Simulation summary

3C-aluminum nitride | PBE+D3(BJ) | average high-frequency dielectric constant 4.582 | directionally averaged long-wavelength refractive index 2.140 | birefringence Δn (ne − no) 0.000 [experiment: electronic permittivity 4.2 (zinc blende); AlN (wurtzite, P63mc): refractive index 2.25 (at 400 nm)]
tetragonal Ag2AlGaS4 (I-4, no. 82) | DFT (r2SCAN) | electron effective mass 0.22 m_e
PbGe2 (P-3m1) | DFT (LDA) | ΔEf 0.17 eV per atom
cubic NiCu2 (Fm-3m, no. 225) | DFT-PBE | volume per atom 13.9 Å3/atom
cubic Rb2AgSbCl6 | TPSS | hole conductivity effective mass (directional harmonic mean) 0.412 m_e
WMoS3Se, sheet, +1.6% uniaxial strain in its plane, at right angles to a shortest lattice vector | DFT (LDA) | electron effective mass 0.38 m_e
orthorhombic Sm2MnSbO7 (Imma, no. 74) | PBE+U | volume per atom 13.1 Å3/atom
hexagonal ZrMoS4 (P-6m2, no. 187), (0001) in-plane biaxial strain of +3%, no out-of-plane cell relaxation | vdW-DF2 (remark: doubtful) | DOS within ~0.2 eV of EF 0.157 states/eV per atom
rhombohedral Ta3Co8Al (R3m, no. 160), under 5 GPa pressure | DFT-PBE | volume per atom 12.3 Å3/atom
CuZn2As2O8 (P-1) | MACE-MPA-0 (machine-learned potential) | volume per atom 12.8 Å3/atom [experiment: volume 12.04 Å³/atom (diffraction)]
pyrite palladium diselenide | PBEsol+SOC | DOS within ~0.4 eV of EF 0.559 states/eV per atom
Mo2Ta2CN3 (P3m1) | MACE-MPA-0 (machine-learned potential) | volume per atom 10.7 Å3/atom
orthorhombic GaAlP2N4 (Pmm2, no. 25) | DFT (LDA) | DOS within ~0.2 eV of EF 0.128 states/eV per atom
tetragonal SiGeO4 (I4_1md, no. 109) | DFT-PBEsol | unit-cell edge length a 6.099 Å | unit cell dimension c 5.568 Å | density 5.283 g cm⁻³ | mean NN distance 1.788 Å
CuNbO3 (R3c) | DFT-PBEsol | volume per atom 10.9 Å3/atom [experiment: CuNbO3 (C2/m): volume 13.54 Å³/atom (diffraction)]
rhombohedral calcium cyanamide (R-3m, no. 166) | MACE-MPA-0 (machine-learned potential) (remark: without LO-TO splitting) | top zone-centre optical mode 2050 cm^-1 [experiment: highest zone-centre phonon 2031 cm⁻¹ (powder, IR absorption)]
monoclinic CoCu (Cm, no. 8) | DFT (r2SCAN) | net spin moment 0.90 μ_B/atom
cubic Sr2CoWS6 (Fm-3m, no. 225), under 8 GPa pressure | DFT-PBE | net spin moment 0.09 μ_B/atom
MoSSe (P-3m1) | PBE+D3(BJ) | energy per atom referenced to the P3m1 atomic arrangement 2.851 meV/atom
orthorhombic GdFeGa2 (Cmmm, no. 65) | PET-OMat-S (machine-learned potential) (remark: without LO-TO splitting) | top zone-centre optical mode 293 cm^-1
trigonal Zn2SeO (P3m1, no. 156) | MACE-MPA-0 (machine-learned potential) (remark: without LO-TO splitting) | top zone-centre optical mode 489 cm^-1
B2 CoGa | DFT-PBE | volume per atom 12.1 Å3/atom [experiment: volume 11.92 Å³/atom (diffraction)]
trigonal In4Ga4SSe7 (P3m1, no. 156), biaxially strained by +1.5% in the (0001) plane | PBE+D3(BJ) (remark: doubtful: the gap is so narrow that the bands may be inverted) | hole conductivity effective mass (directional harmonic mean) 0.126 m_e
tellurium-I, -1% strain applied along the [1-100] axis | r²SCAN+D4 | strain energy 0.184 meV/atom | applied uniaxial stress (σ > 0 for tension) -0.174 GPa
orthorhombic Nb2AsP (Imm2, no. 44), shear strain of +1.5% between the [010] and [100] directions | DFT-PBEsol (remark: doubtful) | DOS within ~0.2 eV of EF 0.173 states/eV per atom | Fermi-surface average of vF 3.126 10⁵ m/s
tetragonal Fe7CoNi6 (P4/mmm, no. 123), -2.4% strain applied along the [001] axis | MACE-MPA-0 (machine-learned potential) | strain energy 3.469 meV/atom | applied uniaxial stress (σ > 0 for tension) -3.818 GPa
tetragonal SnIn2Se4 (I-4m2, no. 119) | DFT-PBE | volume per atom 27.6 Å3/atom
tetragonal YCoGa5 (P4/mmm, no. 123), under 3 GPa pressure | DFT-PBE | calculated bandgap energy 0.00 eV [experiment: YCoGa5 (P4/mmm) at ambient pressure: band gap 0 eV (a metal, no gap)]
rhombohedral CdSnS2 (R3m, no. 160), -0.75% strain applied along the [1-100] axis | DFT (LDA) | calculated minimum direct energy gap 0.647 eV
rhombohedral Sc2InGaO6 (R3, no. 146), +2.4% strain applied along the [11-20] axis | MACE-MPA-0 (machine-learned potential) | strain energy 4.189 meV/atom | applied uniaxial stress (σ > 0 for tension) 4.813 GPa
Cs6OCl4 (R-3c) | HSE06@PBE | calculated minimum direct energy gap 3.713 eV
orthorhombic Mn2Fe2PtNi3 (Amm2, no. 38), +0.5% strain applied along the [100] axis | WC | calculated bandgap energy 0.00 eV